- La2LuAl3O9 (Cmmm): DFT-PBE cell volume per atom 10.7 Å^3/atom
- AlMoN2 (P-3m1, no. 164), at 6 GPa: DFT-PBEsol cell parameter a 2.804 Å, lattice constant c 5.245 Å, ρ_calc 7.018 g cm⁻³, mean distance to the closest neighbouring atom 2.040 Å, d_min(Mo–first shell) 2.178 Å, first-shell Mo bond distance (max.) 2.178 Å
- Ag3Ni2In (P-6m2, no. 187), -1% biaxial strain in the (0001) plane: DFT-PBEsol (remark: doubtful) ΔE vs. the undeformed cell 1.990 meV/atom
- InGa2AlO6 (R3, no. 146), R3 order with 23% unlike pairs: MACE-MPA-0+D3(BJ) (machine-learned potential) formation energy -2.27 eV atom⁻¹
- φ-AgIn2 (I4/mcm, no. 140), +1.6% biaxial strain in the (001) plane: DFT-PBE cell volume per atom 23.7 Å^3/atom; vs measured: unstrained AgIn2 (I4/mcm): volume = 22.17 Å³/atom (diffraction)
- Bi2O2Se (I4/mmm), +4.5% uniaxial strain along [001]: PBE+D3(BJ) calculated minimum direct energy gap 1.481 eV
- B20 MnSi, -2.4% uniaxial strain along [110]: DFT-PBEsol density of states within about 0.2 eV of the Fermi energy 0.702 states/eV per atom, spin polarisation near the Fermi level -33.37 %, largest atomic spin magnetic moment 0.954 μ_B, ΔE vs. the undeformed cell 8.013 meV/atom, σ_uniaxial (tensile > 0) -9.468 GPa; vs measured: unstrained MnSi (B20, P213): ordered moment = 0.4 μB (for Mn, approximate, helical ordered state)
- HgFeBO4 (Ccc2): DFT-r2SCAN largest atomic spin magnetic moment 3.980 μ_B